According to DFT-HSE06, elpasolite Cs2LiLaCl6 has a calculated Eg (direct) of 6.32 eV.
As measured, Cu2ZnGeSe4 (I-4) has a band gap of 1.38 eV (powder, diffuse reflectance). At the DFT-HSE06 level, stannite Cu2ZnGeSe4 shows a calculated Eg (direct) of 0.85 eV and a calculated band gap including spin-orbit coupling of 0.76 eV.
At the DFT-HSE06 level, the cesium calcium bromide Cs4CaBr6 in R-3c shows a calculated Eg (direct) of 5.55 eV.
At the DFT-HSE06 level, YZrO3 in C2 shows a calculated Eg (direct) of 1.24 eV and a calculated band gap including spin-orbit coupling of 1.20 eV.
When CuSbS2 (Pnma) is measured, the smallest direct gap is 1.41 eV (orthorhombic chalcostibite, powder, UV-VIS-NIR diffuse reflectance), the band gap is 1.5 eV (direct, p-type) and the density is 4.95 g/cm³ (chalcostibite, natural mineral). According to DFT-HSE06, CuSbS2 in Pnma has a calculated Eg (direct) of 1.67 eV, a calculated band gap including spin-orbit coupling of 1.61 eV, a density ρ of 4.42 g/cm^3 and an energy relative to competing phases of 26 meV per atom.
According to DFT-HSE06, Ca4LuO(BO3)3 in Cm has a calculated Eg (direct) of 6.24 eV.
At the DFT-HSE06 level, ordered Cd0.8Zn0.2Se in R3m shows a calculated Eg (direct) of 1.57 eV.
According to DFT-HSE06, K2Pb2Ge2O7 in P-3 has a calculated Eg (direct) of 4.38 eV and a calculated band gap including spin-orbit coupling of 4.05 eV.
At the DFT-HSE06 level, wolframite-type MnMoO4 in P2/c shows a calculated Eg (direct) of 2.24 eV and a calculated band gap including spin-orbit coupling of 2.15 eV.
At the DFT-HSE06 level, Sb4O4Se3 in Amm2 shows a calculated Eg (direct) of 1.21 eV.
According to DFT-HSE06, CuPt-ordered Ga0.5Al0.5As has a calculated Eg (direct) of 1.78 eV and a calculated band gap including spin-orbit coupling of 1.67 eV.
At the DFT-HSE06 level, La4RuSi5O18 in P1 shows a calculated Eg (direct) of 2.72 eV.
According to DFT-r2SCAN, β-CaCr2O4 has a calculated Eg (direct) of 2.76 eV.
According to DFT-HSE06, SrAg2Se2 in P-3m1 has a calculated Eg (direct) of 1.50 eV and a calculated band gap including spin-orbit coupling of 1.38 eV.
At the DFT-HSE06 level, the barium silver gold oxide Ba4AgAuO6 in Cmcm shows a calculated Eg (direct) of 3.15 eV.
According to DFT-HSE06, kesterite Ag2ZnSnS4 has a calculated Eg (direct) of 1.64 eV and a calculated band gap including spin-orbit coupling of 1.63 eV.
According to DFT-HSE06, BiIrSe in P213 has a calculated Eg (direct) of 1.61 eV and a calculated band gap including spin-orbit coupling of 1.01 eV.
According to DFT-HSE06, SrAs2O6 in P-31m has a calculated Eg (direct) of 5.95 eV.
At the DFT-HSE06 level, orthopyroxene LiInGe2O6 shows a calculated Eg (direct) of 4.56 eV and a calculated band gap including spin-orbit coupling of 4.56 eV.
According to DFT-HSE06, BiScO3 in R3c has a calculated Eg (direct) of 4.49 eV, a calculated band gap including spin-orbit coupling of 4.07 eV, a density ρ of 7.20 g/cm^3 and an energy relative to competing phases of 37 meV per atom.
In experiments on SrTiO3 (Pm-3m), the smallest direct gap is 3.74 eV (photoelectrolysis quantum efficiency) and the density is 5.1 g/cm³ (synthetic, specific gravity). At the DFT-HSE06 level, cubic SrTiO3 in Pm-3m shows a calculated Eg (direct) of 3.73 eV, a density ρ of 5.16 g/cm^3 and an energy relative to competing phases of -35 meV per atom.
According to DFT-HSE06, Bi2GeSe4 in R-3m has a calculated Eg (direct) of 0.90 eV and a calculated band gap including spin-orbit coupling of 0.38 eV.
According to DFT-HSE06, Ca6N2Te3 in R-3c has a calculated Eg (direct) of 2.85 eV and a calculated band gap including spin-orbit coupling of 2.77 eV.
In the lab, Cu2ZnGeS4 (I-42m) shows a band gap of 2.25 eV (stannite, 300 K, direct) and a density of 4.354 g/cm³ (stannite, 300 K, X-ray). According to r²SCANh, stannite Cu2ZnGeS4 has a calculated Eg (direct) of 1.53 eV, a calculated band gap including spin-orbit coupling of 1.51 eV, a density ρ of 4.41 g/cm^3 and an energy relative to competing phases of 5 meV per atom.